At the PBE level, AIS(11-20) (R-3m) (3.8 Å film) shows an electron affinity χ of 3.70 eV.
At the r2SCAN level, w-boron arsenide shows a mean atomic volume of 13.7 Å³/atom. When BAs (F-43m) is measured, the volume is 13.63 Å³/atom (diffraction).
According to HSE06, Ba2ScSe5Y (Cmc21) has a theoretical energy gap of 2.36 eV.
According to PBE, the (100) surface of HfSi4C5 (I-4) (7.1 Å film) has an ionization potential of 5.14 eV.
At the PBE level, a neutral vacancy on the oxygen sublattice (next to 1 Cd and 3 Zn) in CdO2Zn (P3m1) (36-atom cell, from the pure elements) shows an E_form of 3.04 eV.
According to MACE-MPA-0+D3(BJ) (machine-learned potential), As5GaIn4(11-20) (R3m) (6.4 Å film) has a surface energy of 0.68 J/m2.
According to revTPSS, Au3K3Sb2 (R-3m) has a theoretical maximum gap around the Fermi energy of 1.106 eV and a theoretical E_LUMO − E_HOMO of 1.106 eV.
At the PBEsol level, AgCuIn2S4(100) (I-4) (14.0 Å film) shows an electron affinity χ of 4.29 eV.